Calculated properties

rhombohedral SnCd3Te4 in R-3m, rhombohedral, on the lattice of Pb3SnTe4 by r²SCAN (remark: without LO-TO splitting) => highest phonon wavenumber at q = 0 (without LO–TO splitting) 108 cm-1
trigonal ZrHf3B2S2 in P3m1, trigonal by MACE-MPA-0 (machine-learned potential) (remark: without LO-TO splitting) => highest phonon wavenumber at q = 0 (without LO–TO splitting) 463 cm-1
triclinic Ga2MgSe2Te2 in P1, triclinic by PET-OMat-S (machine-learned potential) (remark: without LO-TO splitting) => highest phonon wavenumber at q = 0 (without LO–TO splitting) 265 cm-1
Pt3Cu2 in R-3m, at 8 GPa by EAM (force field) (remark: without LO-TO splitting) => highest phonon wavenumber at q = 0 (without LO–TO splitting) 254 cm-1
orthorhombic GaSc2YN4 in Cmmm, orthorhombic, -0.8% biaxial strain in the (001) plane by r²SCAN (remark: without LO-TO splitting) => highest phonon wavenumber at q = 0 (without LO–TO splitting) 635 cm-1
tetragonal TlCd2AgSe4 in I-42m, tetragonal by PBEsol (remark: without LO-TO splitting) => highest phonon wavenumber at q = 0 (without LO–TO splitting) 188 cm-1
RhCu3 in Cmmm by PET-OMat-S (machine-learned potential) (remark: without LO-TO splitting) => highest phonon wavenumber at q = 0 (without LO–TO splitting) 263 cm-1
cubic NiScAs in F-43m, cubic, -0.5% biaxial strain in the (001) plane by r²SCAN (remark: without LO-TO splitting) => highest phonon wavenumber at q = 0 (without LO–TO splitting) 272 cm-1
tetragonal SnCs2Cl2I2 in I4/mmm, tetragonal, +1.6% biaxial strain in the (100) plane, other dimensions held by r²SCAN (remark: without LO-TO splitting) => highest phonon wavenumber at q = 0 (without LO–TO splitting) 112 cm-1
tetragonal SrCs2F4 in I4/mmm, tetragonal by HISS+SOC (remark: without LO-TO splitting) => highest phonon wavenumber at q = 0 (without LO–TO splitting) 364 cm-1
antiperovskite InMn3N by PBEsol (remark: without LO-TO splitting) => highest phonon wavenumber at q = 0 (without LO–TO splitting) 508 cm-1
trigonal SnSrSO6 in P312, trigonal by vdW-DF2 (remark: without LO-TO splitting) => highest phonon wavenumber at q = 0 (without LO–TO splitting) 678 cm-1
tetragonal Hf3Ba4O10 in I4/mmm, tetragonal, at 8 GPa by r2SCAN+D3(BJ) (remark: without LO-TO splitting) => highest phonon wavenumber at q = 0 (without LO–TO splitting) 770 cm-1
tetragonal In2AlMg in I-4m2, tetragonal, +3% biaxial strain in the (001) plane by MACE-MPA-0 (machine-learned potential) (remark: without LO-TO splitting) => highest phonon wavenumber at q = 0 (without LO–TO splitting) 177 cm-1
orthorhombic BeCaBaSb2 in Cmc21, orthorhombic by PET-MAD-S 1.6+D3(BJ) (machine-learned potential) (remark: without LO-TO splitting) => highest phonon wavenumber at q = 0 (without LO–TO splitting) 380 cm-1
alpha-Li2O by PBEsol+D3(BJ) (remark: without LO-TO splitting) => highest phonon wavenumber at q = 0 (without LO–TO splitting) 579 cm-1; vs observed: highest zone-centre phonon = 520 cm⁻¹ (antifluorite, powder, Raman spectroscopy)